Calculated properties

## tetragonal In8Ag (No. 139), (110) slab, film 13.9 angstroms in thickness
HSE06 results
remark: doubtful: it includes the strain energy of another functional's geometry
surface energy: 0.36 J m-2

## bridgmanite (MgSiO3) (Pnma), C substituting for O (4-fold site), 1 in 24
LDA results
remark: doubtful
theoretical largest spacing between adjacent energy levels near the Fermi level: 2.971 eV
experiment: undoped MgSiO3 (enstatite, Pbca): band gap 8.8 eV (300 K, normal-incidence specular reflectance)

## hexagonal Co7Fe (No. 187)
PET-OMat-S (machine-learned potential) results
lowest q = 0 optical phonon frequency ν_opt (minus sign if imaginary): 54.40 1/cm

## tetragonal ZnBa3N2O (No. 123), substitutional arsenic impurity at the nitrogen site, sublattice concentration 1/8
PET-OMat-S+D3(BJ) (machine-learned potential) results
substitution energy: 0.27 eV

## Sn2S3Te (C2/m), sheet, 1 layer
HSE03 results
theoretical direct band gap: 1.155 eV

## trigonal FeNb6As2 (No. 157), neutral arsenic vacancy, 27-site supercell, all Δμ = 0 relative to the elemental phases
PBEsol results
defect formation energy: 3.45 eV

## monoclinic Ga2SeTe2 (No. 9), substitutional arsenic impurity at the selenium site, sublattice concentration 1/6
HSE06 results
theoretical largest spacing between adjacent energy levels near the Fermi level: 1.099 eV
theoretical electronic gap between occupied and empty levels: 1.099 eV
net magnetic moment of the simulation cell (spin only): 1 μB
maximum atom-resolved spin moment: 0.427 μB
experiment: undoped Ga2SeTe2 (defect zincblende with ordered vacancy planes, F-43m): band gap 1.22 eV (optical transmission and reflectance)

## tetragonal Zn2La4O (No. 139), (001) slab, film 21.8 angstroms in thickness
HSE12 results
remark: doubtful: it includes the strain energy of another functional's geometry
surface energy: 0.76 J m-2

## tetragonal SnCu2Au2 (No. 107), neutral copper vacancy (9-fold site), 25-site supercell, all Δμ = 0 relative to the elemental phases
PET-MAD-S 1.6 (machine-learned potential) results
defect formation energy: -0.21 eV

## cubic ordered LuSe0.75S0.25 (No. 221), neutral sulfur-on-selenium antisite, calculated in a cell of 32 atoms
PBEsol results
electronic DOS in a window of about ±0.4 eV centered on the Fermi energy: 0.454 states/eV per atom

## monoclinic ordered HfS1.5Te0.5 (No. 12), isolated sheet, layer count 1
r2SCAN-L results
theoretical direct band gap: 0.433 eV

## tetragonal PtLi2F6 (No. 136), (100) slab, film 4.6 angstroms in thickness
HISS results
electron affinity: 6.93 eV

## tetragonal GaLa5Te8 (No. 82), substitutional yttrium impurity at the lanthanum site (site 2 of 2), sublattice concentration 1/10
DD-r2SCANH results
theoretical largest spacing between adjacent energy levels near the Fermi level: 1.579 eV
theoretical electronic gap between occupied and empty levels: 1.579 eV

## monoclinic CsTeSe3 (No. 14), (001) slab, film 13.1 angstroms in thickness
r²SCAN results
surface energy: 0.17 J m-2

## spinel VMg2O4
r²SCAN results
unit-cell edge length a: 8.328 angstrom
experiment: a = 8.39 Å (inverse spinel)

## Sc4CP2 (Pbam), (010) surface, 5.2 Å film
r2SCAN+D3(BJ) results
surface energy: 1.98 J m-2

## BiSbSeTe2, isolated sheet
LDA results
remark: doubtful
electron affinity: 4.82 eV

## rhombohedral Ga4Mn (No. 166)
PBEsol+DMFT results
largest screened d-shell local moment in the paramagnetic phase: 0.662 μB
largest equal-time local magnetic moment of any d shell: 1.987 μB

## orthorhombic Mg2SiO4 (No. 36), substitutional tungsten impurity at the silicon site, sublattice concentration 1/10
r²SCAN results
remark: doubtful: two programs disagree under PBEsol
maximum atom-resolved spin moment: 0.956 μB

## hexagonal InAuSc (No. 187), (11-20) slab, film 9.3 angstroms in thickness
r2SCAN+SOC results
remark: doubtful: it includes the strain energy of another functional's geometry
surface energy: 1.24 J m-2

## monoclinic TiCoScSi2 (No. 12), (010) slab, film 5.8 angstroms in thickness
r2SCAN+rVV10 results
electronic DOS in a window of about ±0.2 eV centered on the Fermi energy: 0.900 states/eV per atom

## Sc2SbBi (P63/mmc), Ti substituting for Sc, 1 in 16
PBEsol results
substitution energy: 1.25 eV

## rock-salt ZnO (No. 225), (110) slab, film 6.0 angstroms in thickness
r²SCAN results
surface energy: 1.69 J m-2

## orthorhombic ZnAg5CuO8 (No. 71)
GAM results
average volume per atom: 16.3 Å3/atom

## trigonal Zn2Au2LaMg (No. 164), (11-20) slab, film 6.7 angstroms in thickness
PET-MAD-S 1.6 (machine-learned potential) results
surface energy: 1.14 J m-2

## orthorhombic Zn2HgS2Te (No. 44), substitutional aluminum impurity at the mercury site, sublattice concentration 1/5
PBEsol results
electronic DOS in a window of about ±0.4 eV centered on the Fermi energy: 0.192 states/eV per atom

## monoclinic B3PAsSb (No. 8), (010) slab, film 8.5 angstroms in thickness
HSE06 results
theoretical E_g: 1.27 eV

## Mn2CoZn (P4mm), (110) surface, 4.0 Å film
r²SCAN results
electronic DOS in a window of about ±0.2 eV centered on the Fermi energy: 0.776 states/eV per atom
spin polarisation near the Fermi level: -60.44 %
maximum atom-resolved spin moment: 3.706 μB

## NiBF5 (C2/c), S substituting for F (site 1 of 3), 1 in 20
HSE06 results
remark: not the ground state; doubtful: it includes the strain energy of another functional's geometry
substitution energy: 4.61 eV

## monoclinic ZnCd5SeTe5 (No. 8), substitutional antimony impurity at the tellurium site (site 1 of 5), sublattice concentration 1/15
r2SCAN+D3(BJ)-ATM results
substitution energy: 1.76 eV

## monoclinic CoLaC (No. 14), (001) slab, film 11.1 angstroms in thickness
BLYP results
electron work function: 2.42 eV

## stannite CdCu2GeSe4, substitutional niobium impurity at the cadmium site, sublattice concentration 1/4
r²SCAN results
theoretical electronic gap between occupied and empty levels: 0.000 eV